Task: estimate the B3LYP result for rutile GeO2 in P42/mnm, no. 136 (+6.75% shear strain between [001] and [110]).
Answer: theoretical electronic band gap 3.62 eV
In the lab, unstrained GeO2 (rutile, P42/mnm) shows a band gap of 4.68 eV (10 K, optical absorption).